DFT results

DFT (r2SCAN) predicts that Sr2Pd3AuAl4 (P-4m2, #115) has a volume of 20 Å³ per atom. DFT (r2SCAN) gives Ga2O3 (Pbcn, #60) a volume of 9 Å³ per atom. Experiment gives Ga2O3 (C2/m) a volume of 10.44 Å³/atom (273 K, diffraction). DFT (r2SCAN) gives BaLa2Mg2In2 (R-3m, #166) a volume of 33 Å³ per atom. DFT (r2SCAN) gives SmOs2B2 (Fddd) a volume of 15 Å³ per atom. r²SCAN+rVV10 gives FrPbI2Br (P4/mmm, #123) a volume of 47 Å³ per atom. DFT (r2SCAN) predicts that CaRh2CuB (P4/mmm, #123) has a volume of 14 Å³ per atom. r²SCAN+U predicts that CoMnAlO4 (P4122, #91) has a volume of 10 Å³ per atom. DFT (r2SCAN) gives Ni2AuIn4 (R-3m, #166) a volume of 20 Å³ per atom.